DFT results

Task: estimate the hybrid DFT (HSE06) result for the (110) surface of HfPdAgAl (F-43m, #216) (9.1 Å film) (remark: doubtful: it includes the strain energy of another functional's geometry).
Answer: surface energy 1.41 J/m^2

Q: What does HISS give for the (10-11) surface of Pd₂NiGe₄ (R-3m, #166) (9.9 Å film)?
A: The E_vac − EF is 4.72 eV.

Task: estimate the r²SCAN+rVV10 result for the (110) surface of VMnFeGa (F-43m, #216) (8.0 Å film) (remark: doubtful).
Answer: DOS near EF (about ±0.2 eV) 0.615 states/eV per atom, spin polarization ratio near the Fermi energy -10.55 % and max. atomic spin moment ms 3.952 μB

Q: What does DFT (PBEsol) give for a neutral Ca vacancy (V_Ca) in SrCaRu₂Ge₂ (P4mm, #99) (24-atom cell, from the pure elements)?
A: The formation enthalpy is 2.50 eV.

Task: estimate the PET-OMat-S (machine-learned potential) result for the (110) surface of IrCo₂Ni₂Al₅ (P4mm, #99) (4.1 Å film).
Answer: surface energy 1.84 J/m^2

Q: What does DFT (r2SCAN) give for the (11-20) surface of Li₂NbF₆ (P-31m, #162) (9.9 Å film)?
A: The average nearest-neighbour interatomic distance is 1.904 Å, the distance between the top and bottom atomic planes of the slab is 9.143 Å and the minimum distance between any two atoms is 1.697 Å.

Task: estimate the optPBE-vdW result for neutral antisite Cu on the Zn sublattice (Cu_Zn) (5-fold site) in Ca₂Cu₄Zn₃Al (P-4m2, #115) (30-atom cell).
Answer: DOS near EF (about ±0.4 eV) 0.439 states/eV per atom

Q: What does hybrid DFT (HSE06) give for PdAu₇ (Fm-3m, #225)?
A: The DOS near EF (about ±0.4 eV) is 0.216 states/eV per atom.

Task: estimate the r²SCAN+D3(BJ) result for In substituting for Sn (In_Sn) in VSnS₂Se₂ (P-3m1, #164) (1 in 4).
Answer: unit-cell parameter a 3.570 Å, lattice parameter c 11.54 Å, mean dopant–neighbour distance over the 6 closest atoms 2.574 Å and per-atom volume change ΔV/V0 -2.895 %

Q: What does DFT (PBEsol) give for the (100) surface of BaIr₂Sn₂ (P4/nmm, #129) (4.5 Å film)?
A: The E_vac − EF is 3.39 eV.

Task: estimate the MACE-MPA-0+D3(BJ) (machine-learned potential) result for the (11-20) surface of Mg₂Zn₃Se₂Te₃ (R3m, #160) (8.5 Å film).
Answer: surface energy 0.43 J/m^2

Q: What does DFT-LDA give for the (101) surface of PdSe (palladium monoselenide) (P4₂/mmc, #131) (12.7 Å film)?
A: The E_vac − EF is 5.52 eV.

Task: estimate the GAM result for HfCrRuAl (F-43m, #216).
Answer: max. atomic spin moment ms 3.026 μB

Task: estimate the hybrid DFT (HSE06) result for a neutral Au vacancy (V_Au) in Mg₂AuAg (P4/mmm, #123) (32-atom cell, from the pure elements) (remark: doubtful: it includes the strain energy of another functional's geometry).
Answer: formation enthalpy 1.31 eV

Q: What does DFT (PBEsol) give for Fe substituting for Ru in RuSn2 (I4/mcm) (1 in 8)?
A: The DOS near EF (about ±0.4 eV) is 0.655 states/eV per atom, the spin polarization ratio near the Fermi energy is -10.82 %, the net spin magnetization integrated over the cell is 2.469 μB and the max. atomic spin moment ms is 2.268 μB.

Task: estimate the HISS result for the (001) surface of Ni₈Al (I4/mmm, #139) (5.2 Å film) (remark: doubtful: the cells may be in different spin or electronic states, so their differences needn't come from the stated change).
Answer: net magnetization 0.77 μ_B/atom

Q: What does DFT (PBEsol) give for Te substituting for Sb (Te_Sb) (site 2 of 2) in Ga₄As₃Sb (Cm, #8) (1 in 6) (remark: doubtful)?
A: The substitutional energy is 0.15 eV.

Q: What does r²SCAN+D3(BJ) give for neutral antisite S on the As sublattice (S_As) in AsS (arsenic(II) sulfide) (C2/m, #12) (36-atom cell, As-rich) (remark: doubtful: it relaxed to a cell whose proportions differ from the given one's by over 8%)?
A: The formation enthalpy is 1.82 eV.

Q: What does DFT (r2SCAN) give for a neutral As vacancy (V_As) in Al₄P₂AsSb (Amm2, #38) (32-atom cell)?
A: The net spin magnetization integrated over the cell is 1 μB and the max. atomic spin moment ms is 0.086 μB.

Task: estimate the DFT (r2SCAN) result for KClF₆ (R-3, #148).
Answer: unit-cell parameter a 7.347 Å, lattice parameter c 7.080 Å, calculated density 2.838 g/cm3, average nearest-neighbour interatomic distance 1.929 Å and minimum distance between any two atoms 1.797 Å

Q: What does HISS give for the (100) surface of Ru₂CoNiAl₄ (I4/mmm, #139) (8.3 Å film)?
A: The DOS near EF (about ±0.2 eV) is 0.368 states/eV per atom.

Q: What does r²SCAN+D3(BJ)-ATM give for Ba₂Mg₄In₃Ga (C222, #21)?
A: The DOS near EF (about ±0.4 eV) is 0.587 states/eV per atom.

In experiments on Al0.2In0.8P (P63mc), the band gap is 1.8 eV (nanostructure, 300 K, broad cathodoluminescence peak assigned to the shell).
Task: estimate the hybrid DFT (HSE06) result for the (100) surface of In₄AlP₅ (I-4m2, #119) (8.2 Å film).
Answer: calculated Eg 1.98 eV

Q: What does r²SCAN+D3(BJ)-ATM give for neutral antisite Sn on the S sublattice (Sn_S) (site 1 of 2) in Sn₂SSe₃ (P3m1, #156) (36-atom cell)?
A: The calculated largest energy gap near the Fermi level is 0.332 eV and the calculated highest occupied to lowest unoccupied eigenvalue gap is 0.000 eV.

Task: estimate the PET-MAD-S 1.6 (machine-learned potential) result for Mo₂Al (P-3m1, #164).
Answer: polycrystalline shear modulus in the Voigt-Reuss-Hill approximation 120.3 GPa, VRH-averaged elastic modulus E 304.6 GPa, second-order elastic constant C11 371.9 GPa, second-order elastic constant C12 145.1 GPa, second-order elastic constant C13 125.9 GPa and second-order elastic constant C33 417.4 GPa

Task: estimate the DFT (PBEsol) result for the (100) surface of AgVF₆ (C2/m, #12) (3.9 Å film).
Answer: surface energy 0.10 J/m^2

Task: estimate the r²SCAN+D3(BJ) result for B substituting for C (B_C) in CsC₂O₂ (C2/m, #12) (1 in 16).
Answer: substitutional energy -0.49 eV

Task: estimate the r²SCAN+D3(BJ) result for La substituting for Nb in KNbO3 (Pm) (1 in 6).
Answer: net spin magnetization integrated over the cell 2 μB and max. atomic spin moment ms 0.751 μB

Task: estimate the DFT-LDA result for the (111) surface of VCr (Fd-3m, #227) (6.6 Å film) (remark: doubtful: it includes the strain energy of another functional's geometry).
Answer: surface energy 3.70 J/m^2

Task: estimate the DFT (r2SCAN) result for the (110) surface of Pd4In3Al (P4/mmm) (6.6 Å film).
Answer: average nearest-neighbour interatomic distance 2.695 Å, distance between the top and bottom atomic planes of the slab 4.899 Å and minimum distance between any two atoms 2.515 Å

Task: estimate the DFT (PBEsol) result for Pd3Al (Pm-3m).
Answer: polycrystalline Poisson's ratio ν (Hill average) 0.356, longitudinal wave speed cL in a polycrystal 5.201 km/s, transverse sound velocity vt of the polycrystalline aggregate 2.461 km/s and θD from elastic constants 340.0 K

Q: What does HSE06+D3 give for P substituting for S (P_S) in GaSF (Pnnm, #58) (1 in 8)?
A: The unit-cell parameter a is 5.072 Å, the lattice constant b is 11.53 Å, the lattice parameter c is 3.682 Å, the mean dopant–neighbour distance over the 3 closest atoms is 2.322 Å and the per-atom volume change ΔV/V0 is 0.096 %.